Computed values

Within TPSS, monoclinic ordered AgBr0.5I1.5 (Pm, monoclinic) is found to have a DOS within ~0.4 eV of EF of 0.559 states/eV per atom.

NaLiIn2Te4 (I-4) (+1.5% shear strain between [001] and [100]) was studied in DFT (r2SCAN), where its lowest ω_opt(Γ) (< 0 if imaginary) equals 38.00 cm-1, its average electronic part of the relative permittivity equals 5.971 and its directionally averaged long-wavelength refractive index equals 2.444.

orthorhombic Ta4SiCN2 (Pmm2, orthorhombic) was studied in rMS-RPBEl, where its V/N equals 12.4 A^3/atom.

In experiments on ZrN (Fm-3m), the volume is 11.99 Å³/atom (diffraction). Within optPBE-vdW, rocksalt ZrN (Fm-3m, cubic) is found to have a V/N of 12.2 A^3/atom.